Computed values

We ran DFT-r2SCAN on orthorhombic MgFe(CN)4 (Cmmm, No. 65) and found that its formation energy per atom is 0.1 eV per atom.
When trigonal BiSnBr2 (P-3m1, No. 164) is calculated with r²SCAN+rVV10, the formation energy per atom is -0.6 eV per atom.
When rhombohedral LaAuO (R-3m, No. 166) is calculated with r²SCAN+rVV10, the formation energy per atom is -2.3 eV per atom.
We ran r²SCAN+rVV10 on triclinic Re3Se3SBr (P-1, No. 2) and found that its formation energy per atom is -0.5 eV per atom.
When monoclinic Na2HfSe3 (C2/m, No. 12) is calculated with HSE06+D3, the formation energy per atom is -1.5 eV per atom.
We ran DFT-r2SCAN on hexagonal VAuAl (P63/mmc, No. 194) and found that its formation energy per atom is -0.4 eV per atom.
When rhombohedral Gd2Mg8Bi7 (R-3m, No. 166) is calculated with DFT-PBE, the formation energy per atom is -0.4 eV per atom.
We ran DFT-r2SCAN on rhombohedral Mg2FeRh3S8 (R3m, No. 160) and found that its formation energy per atom is -0.8 eV per atom.
We ran r²SCAN+rVV10 on As4OS3·H2O (P1) and found that its formation energy per atom is -0.5 eV per atom.
We ran r²SCAN+rVV10 on AgRe3Se5 (P-1) and found that its formation energy per atom is -0.3 eV per atom.
When monoclinic CaFe3O6 (C2/m, No. 12) is calculated with DFT-r2SCAN, the formation energy per atom is -1.9 eV per atom.
We ran DFT-r2SCAN on tetragonal beryllium diphosphide (I41/amd, No. 141) and found that its formation energy per atom is -0.3 eV per atom.
As measured, VPt2 (Immm) has a formation enthalpy of -111.6 kJ/mol (direct synthesis calorimetry at 1473 K). We ran DFT-r2SCAN on orthorhombic VPt2 (Cmcm, No. 63) and found that its formation energy per atom is -0.6 eV per atom.
When tetragonal CuHg2GaTe4 (I-42m, No. 121) is calculated with r²SCAN+rVV10, the formation energy per atom is -0.2 eV per atom.
When Tl3Zn2F7 (Cmmm) is calculated with DFT-r2SCAN, the formation energy per atom is -2.3 eV per atom.
When orthorhombic TiCl2F (Immm, No. 71) is calculated with DFT-r2SCAN, the formation energy per atom is -2.5 eV per atom.